Computed values

crystal  symmetry  system  functional  result  expt.
ordered Hf0.5Ti0.5O2  P2_12_12, orthorhombic  -  HSE06 hybrid DFT  formation energy -3.37 eV/atom  HfTiO4 (orthorhombic alpha-PbO2 type, disordered, Pbcn): formation enthalpy -2034 kJ/mol (powder, 298 K, oxide-melt solution calorimetry with tabulated oxide enthalpies)
β-NaFeO2-type magnesium silicon nitride  -  carriers: electrons  HSE06 with spin-orbit coupling where it matters, at 300 K  m*_DOS,e (HSE06) 0.36 m0  -
Zn2V4O9  P-1, triclinic  -  r2SCAN+U  shear modulus G 80 GPa; E-modulus 213 GPa  -
Mg2FeH6  Fm-3m  -  r2SCAN meta-GGA  volume per atom 7.1 Å³ per atom  volume 7.38 Å³/atom (diffraction)
(121)-oriented ZrVMo surface  Imma, orthorhombic  -  r2SCAN meta-GGA  workfunction 3.79 eV  -
Na6CeO5  Cmcm, orthorhombic  -  r2SCAN meta-GGA  K0 62 GPa  -
LiAgO  I4/mmm, tetragonal  -  r2SCAN meta-GGA  formation energy -1.12 eV/atom  -
(100)-oriented PbGa2O4 surface  Ama2, orthorhombic  -  r2SCAN meta-GGA  ionization energy 6.53 eV  -